[r2SCAN+D3(BJ)] monoclinic AuAgGe₂Se₂S₄ (No. 8): mean atomic volume = 24 A^3/atom
[BEEF-vdW] Sn3PbSi2 (Imm2): DOS within ~0.2 eV of EF = 0.131 states/eV per atom
[SevenNet-0 (machine-learned potential)] Fe7Mn (Im-3m): Hill-averaged shear modulus GH = 56.38 GPa, Young's modulus (Voigt–Reuss–Hill average) = 144.0 GPa, single-crystal elastic constant C11 = 122.9 GPa, single-crystal elastic constant C12 = 99.83 GPa, single-crystal elastic constant C44 = 137.6 GPa, Hill-averaged Poisson ratio = 0.277
[r2SCAN+D4] orthorhombic Cu₂MgSiS₄ (No. 31), +0.5% biaxial strain in the (001) plane: computed band gap = 2.2 eV [lab value: unstrained Cu2MgSiS4 (Pmn21): band gap 3.2 eV (powder, UV/Vis/NIR diffuse reflectance)]
[r2SCAN+D3(BJ)] tetragonal HfGeO₄ (No. 141): CBM effective mass = 0.47 m₀
[DFT (LDA)] NbPtCu (P-6m2): DOS within ~0.2 eV of EF = 0.676 states/eV per atom, average band velocity magnitude at EF = 4.996 10⁵ m/s
[hybrid DFT (HSE06)] CaCu5 (F-43m), on the lattice of LaCu5: DOS within ~0.2 eV of EF = 0.386 states/eV per atom
[hybrid DFT (HSE06)] tetragonal PdFe (No. 141), +1% biaxial strain in the (001) plane: DOS within ~0.2 eV of EF = 0.606 states/eV per atom, spin polarization around the Fermi energy = -62.29 %, maximum site-projected spin moment = 3.513 Bohr magnetons, energy relative to the unstrained structure = 1.063 meV/atom, ⟨σ∥⟩ (tension positive) = 1.389 GPa [lab value: unstrained PdFe (CuAu (L1_0) type, ordered, P4/mmm): ordered moment 2.9 μB (for Fe, extrapolated to 0 K, neutron diffraction and magnetization)]
[rev-vdW-DF2] orthorhombic SiSSe (No. 65), at 4 GPa: longest center-to-vertex distance in the Si coordination polyhedron = 2.289 Å, relative volume change = -13.65 %
[HSE06+D3(BJ)] trigonal SnTiS₄ (No. 164): computed minimum direct energy gap = 1.406 eV
[LAK] tetragonal AlMn₅ (No. 123) (remark: doubtful: the run may have ended in a false, metastable or unconverged electronic or spin state): DOS within ~0.2 eV of EF = 0.604 states/eV per atom, spin polarization around the Fermi energy = -42.27 %, maximum site-projected spin moment = 3.610 Bohr magnetons
[DFT-PBEsol] ZnTe (F-43m): mean atomic volume = 28 A^3/atom [lab value: volume 28.08 Å³/atom (diffraction)]
[hybrid DFT (HSE06)] rhombohedral Bi₂TeS (No. 160): mean atomic volume = 28 A^3/atom
[DFT-PBEsol] rhombohedral NaBrCl₂ (No. 166): CBM effective mass = 0.85 m₀
[DFT (LDA)] hexagonal GaAlCu₆ (No. 187): computed band gap = 0.0 eV
[HSE06+D3(BJ)] HfZr2S6 (C2/m) (remark: doubtful): CBM effective mass = 0.61 m₀